Ba5O2P2 (space group #46)
functional: r²SCAN+rVV10
highest phonon frequency: 392 cm-1
highest longitudinal phonon frequency at gamma: 392 cm-1
mean phonon frequency: 145 cm-1
Debye temperature of the mean phonon frequency: 278 K
widest phonon gap: 0 cm-1
zero point energy: 27.0 meV/atom

HfIn2MgO6 (space group #146)
functional: r2SCAN
highest phonon frequency: 686 cm-1
highest longitudinal phonon frequency at gamma: 683 cm-1
mean phonon frequency: 341 cm-1
Debye temperature of the mean phonon frequency: 655 K
widest phonon gap: 37 cm-1
zero point energy: 63.5 meV/atom

AuF6Pd (space group #14)
functional: r²SCAN+rVV10
highest phonon frequency: 625 cm-1
highest longitudinal phonon frequency at gamma: 625 cm-1
mean phonon frequency: 277 cm-1
Debye temperature of the mean phonon frequency: 531 K
widest phonon gap: 69 cm-1
zero point energy: 51.4 meV/atom

Co2F2O3Se (space group #62)
functional: r²SCAN+U
highest phonon frequency: 832 cm-1
mean phonon frequency: 323 cm-1
Debye temperature of the mean phonon frequency: 619 K
widest phonon gap: 89 cm-1
zero point energy: 60.0 meV/atom
isochoric specific heat at 298 K: 0.564 J/(g K)

LiAgGa2Te4 (space group I-4)
functional: r²SCAN+rVV10
highest phonon frequency: 338 cm-1
highest longitudinal phonon frequency at gamma: 338 cm-1
mean phonon frequency: 143 cm-1
Debye temperature of the mean phonon frequency: 275 K
widest phonon gap: 92 cm-1
zero point energy: 26.6 meV/atom

Al2MnO8Te (space group #65)
functional: r²SCAN+U
highest phonon frequency: 852 cm-1
highest longitudinal phonon frequency at gamma: 831 cm-1
mean phonon frequency: 463 cm-1
Debye temperature of the mean phonon frequency: 887 K
widest phonon gap: 0 cm-1
zero point energy: 86.0 meV/atom

3C-CSi
functional: r2SCAN
highest phonon frequency: 979 cm-1
highest longitudinal phonon frequency at gamma: 979 cm-1
mean phonon frequency: 603 cm-1
Debye temperature of the mean phonon frequency: 1156 K
widest phonon gap: 101 cm-1
zero point energy: 112.1 meV/atom
measured: zone-centre LO phonon 972 cm⁻¹ (cubic), Debye temperature 1200 K (3C, quoted as acoustic-phonon Debye temperature, approximate)

C54 Si2Ti
functional: r2SCAN
highest phonon frequency: 443 cm-1
mean phonon frequency: 281 cm-1
Debye temperature of the mean phonon frequency: 539 K
widest phonon gap: 0 cm-1
zero point energy: 52.3 meV/atom
isochoric specific heat at 298 K: 0.614 J/(g K)
measured: Debye temperature 662 K (single crystal, calorimetric, T^3 term of the specific heat)